DFT results

[r2SCAN+D3(BJ)] MgAlGaSnAs4 [I-4]: volume = 25 Å³/atom
[r2SCAN+D3(BJ)] monoclinic BiAlSe [P21/m], +1.2% [010] uniaxial strain: volume = 30 Å³/atom
[r2SCAN meta-GGA] orthorhombic TiGeO4 [Cmmm], -1.5% [001] uniaxial strain: volume = 10 Å³/atom
[r2SCAN meta-GGA] orthorhombic SnHgZn2S4 [Pmm2]: volume = 19 Å³/atom
[r2SCAN meta-GGA] TiNiB4 [Cmmm]: volume = 8 Å³/atom
[HSE06 hybrid DFT] trigonal Nb2SrBa3O9 [P-3m1], (10-10) biaxial strain, ε = -4.5%: volume = 15 Å³/atom [expt.: unstrained Nb2SrBa3O9 (P63/mmc): volume = 16.33 Å³/atom (diffraction)]
[PET-OMAD-S (machine-learned potential)] monoclinic AgYTe2 [C2/m]: volume = 27 Å³/atom
[r2SCAN+SOC] monoclinic Cu2SiSe3 [Cc]: volume = 21 Å³/atom
[r2SCAN+D3(BJ)-ATM] tetragonal CuAgBa2Te2F2 [P-4m2], P = 4 GPa: volume = 22 Å³/atom
[DFT (PBEsol)] orthorhombic B3PAsSb [Imm2], P = 9 GPa: volume = 13 Å³/atom
[PET-MAD-S 1.6+D3(BJ) (machine-learned potential)] monoclinic In4BAs3Sb2 [Cm]: volume = 27 Å³/atom
[HSE06 hybrid DFT] orthorhombic HgZnCu4Cd2Ba2 [C222]: volume = 23 Å³/atom
[rVV10] damiaoite (In2Pt): volume = 23 Å³/atom [expt.: volume = 21.37 Å³/atom (diffraction)]
[DFT (PBEsol)] orthorhombic AlIn3PAs3 [Pmm2], P = 1 GPa: volume = 26 Å³/atom
[HSE06 hybrid DFT] beta-tungstic oxide [Pbcn], P = 6 GPa: volume = 13 Å³/atom [expt.: WO3 (P21/c) at ambient pressure: volume = 13.22 Å³/atom (diffraction)]
[HSE06 hybrid DFT] rhombohedral Al3In2P2Sb3 [R3m], P = 1 GPa: volume = 27 Å³/atom
[r2SCAN meta-GGA] orthorhombic Fe2Mn [Cmcm]: volume = 10 Å³/atom
[HSE06 hybrid DFT] tetragonal ditantalum silicide [I4/mcm], (001) biaxial strain, ε = +1.5%: volume = 16 Å³/atom
[r2SCAN50] monoclinic AlInLi2Se2S2 [C2]: volume = 22 Å³/atom
[r2SCAN meta-GGA] trigonal Mo3NbTa2C3 [P3m1]: volume = 13 Å³/atom
[r2SCAN+D3(BJ)-ATM] Cu2ZnSnS2Se2 [Fmm2]: volume = 21 Å³/atom
[HSE06 hybrid DFT] NbAgCu4 [F-43m]: volume = 14 Å³/atom
[r2SCAN+D3(BJ)-ATM] Cd3In3P3SeS2 [Cm]: volume = 26 Å³/atom
[DFT (PBEsol)] tetragonal Ga5AlRu2Mn4 [I4mm] (remark: not the ground state; doubtful: it relaxed to a cell whose proportions differ from the given one's by over 8%): volume = 13 Å³/atom